| Formula | Symmetry | System | Theory | Remark | net spin moment [μ_B/atom] | measured |
|---|---|---|---|---|---|---|
| Co6SiSb | P4/mmm | -2.25% uniaxial strain along [001] | DFT-PBEsol | - | 0.2 | - |
| Pb2FeTaO6 | P4/mmm | -3.6% biaxial strain in the (110) plane | DFT-PBEsol | not the ground state | 0.3 | - |
| Ge3 Ni1 S4 | No. 47 | - | mBEEF | - | 0.2 | - |
| Cr1 Se8 Ti3 | No. 164 | - | rev-vdW-DF2 | - | 0.2 | - |
| Cl6 Rb2 Re1 | No. 225 | - | DFT-PBEsol | - | 0.3 | - |
| Ag1 Co2 Ni5 | No. 3 | - | DFT (r2SCAN) | - | 0.9 | - |
| B4 Co1 Fe2 Ni1 | No. 6 | Amm2 ordering | TM | - | 0.2 | - |
| dichromium tritelluride | No. 148 | at the lattice parameters of Ti₂Te₃ | DFT (r2SCAN) | - | 1.2 | unstrained Cr2Te3 (P-31c): net moment = 0.8 μB/atom (from magnetisation measurements) |
| Pd3 Rh1 | No. 59 | - | MS-B86bl | - | 0.0 | - |
| Al2 Ru5 | No. 166 | - | mBEEF | - | 0.3 | - |
| V3 Zn1 | No. 221 | at the lattice parameters of V₃Ag | LAK | - | 0.5 | - |
| Al1 Co3 Ge2 Ti2 W1 | No. 6 | - | DFT (r2SCAN) | - | 0.2 | - |
| Co4 Cu3 Ni5 | No. 25 | external pressure of 5 GPa | DFT-PBEsol | - | 0.8 | - |
| Mo3 S7 Se1 V1 | No. 156 | - | DFT (r2SCAN) | - | 0.1 | - |
| Co1 Cu1 Ir1 Ti1 | No. 216 | - | DFT-PBEsol | - | 0.1 | - |
| caesium hexafluoromanganate(IV) | No. 164 | - | mBEEF | - | 0.3 | - |
| Ba3 Ir1 O6 | No. 12 | +2.4% equibiaxial strain in (010), other strain components zero | DFT (r2SCAN) | doubtful: two programs disagree under PBEsol | 0.3 | - |
| full-Heusler ZrCo₂Ga | - | - | DFT (LDA) | - | 0.2 | - |
| Fe3 Ge1 Sn2 | No. 191 | FM configuration | r2SCAN+SOC | - | 1.1 | - |
| Dy2 Pd3 Si4 Zn1 | No. 115 | - | HISS | - | 1.0 | - |
| VZnGa | P63/mmc | - | DFT (r2SCAN) | - | 0.5 | - |
| Mn1 Nb2 Te4 | No. 12 | magnetic moments in a 120° spiral | DFT (r2SCAN) | - | 0.0 | - |
| cubic BaFeO₃ | - | under uniaxial strain of +2.4% in the [111] direction, other dimensions fixed | optPBE-vdW | - | 0.7 | unstrained BaFeO3 (cubic perovskite, Pm-3m): saturation moment per atom = 0.7 μB (powder, in a saturating field, magnetisation) |
| Al1 Cu2 Fe1 O4 | No. 164 | biaxial ε∥ = +2%, (101̄0) plane | hybrid DFT (HSE06) | - | 0.1 | - |
| Hf1 S8 Sn1 V2 | No. 10 | - | DFT (LDA) | - | 0.1 | - |
| Co1 Cu3 Pt2 | No. 47 | biaxial ε∥ = +0.5%, (001) plane | hybrid DFT (HSE06) | - | 0.4 | - |
| RePd5Ge | P4/mmm | on the lattice of RePd5Si | DFT (r2SCAN) | - | 0.4 | - |
| Ag1 Cr1 F5 | No. 71 | FM | DFT-PBEsol | - | 0.3 | - |
| Cd4MnS4Se | I-4 | spins alternating (101) planes | N12 | - | 0.0 | - |
| Al1 Mn1 | No. 123 | - | MS2 | not the ground state | 0.0 | - |
| C6 Cr1 Si4 Zr1 | No. 25 | - | DFT (LDA) | - | 0.1 | - |
| Au2 Co1 In1 Ni1 | No. 156 | - | DFT (r2SCAN) | - | 0.5 | - |